Simulation summary

HSEsol predicts that Ba3O2Se in P-3m1 (constrained to the Sr3O2Se lattice) has a theoretical minimum direct band gap of 2.165 eV.
HSE06@PBE gives WGePbO6 in P2 (at 1 GPa) a theoretical minimum direct band gap of 4.899 eV.
LAK gives ordered Ga0.5Al0.5As0.5Sb0.5 in R3m (uniaxially strained by +1.5% along [0001]) a theoretical minimum direct band gap of 1.069 eV.
PBE0@PBE predicts that Cs6ZnSnSe6 in Cm (on the lattice of Cs6ZnSnS6) has a theoretical minimum direct band gap of 3.390 eV.
DFT (PBE) predicts that GeSiO4 in P21 (+1.6% uniaxial strain along [001], other dimensions held) has a theoretical minimum direct band gap of 4.228 eV.
DFT (PBE) predicts that ordered Cu3Ta0.5Nb0.5Se4 in P-42m has a theoretical minimum direct band gap of 1.693 eV.
GW (G₀W₀@PBE) predicts that CsInO2 in P63/mmc (at 4 GPa) has a theoretical minimum direct band gap of 3.587 eV.
DFT-LDA predicts that BPO4 in I222 (uniaxially strained by +3% along [100]) has a theoretical minimum direct band gap of 5.950 eV.
GW (G₀W₀@PBEsol) predicts that Pb2ZrTiO6 in P4mm has a theoretical minimum direct band gap of 3.611 eV.
In the lab, ZrO2 (monoclinic, P21/c) shows a smallest direct gap of 5.3 eV (electron energy loss spectroscopy). HSE06 hybrid DFT gives anatase-type ZrO2 a theoretical minimum direct band gap of 5.836 eV.
In the lab, unstrained LaAlO3 (perovskite, R-3c) shows a band gap of 5.6 eV. GW (G₀W₀@PBE) gives cubic LaAlO3 (+1.6% (001) biaxial strain) a theoretical minimum direct band gap of 4.747 eV.
HSE06 hybrid DFT gives TlCaCl3 in Pm-3m a theoretical minimum direct band gap of 5.274 eV.
PW91 predicts that an atomically thin sheet of ScGe2SbS5 (in-plane εxx = εyy = +1%) has a theoretical minimum direct band gap of 0.888 eV.
HSE06@PBE gives HfZrSn2S8 in P3m1 a theoretical minimum direct band gap of 2.571 eV.
In experiments on In0.5Ga0.5N (alloy, wurtzite, P63mc), the band gap is 1.75 eV (film, 295 K, optical absorption). PBE0@PBE predicts that InGaN2 in P3m1 has a theoretical minimum direct band gap of 1.722 eV.
revPBE gives InBN2 in R3m (at 4 GPa) a theoretical minimum direct band gap of 0.886 eV.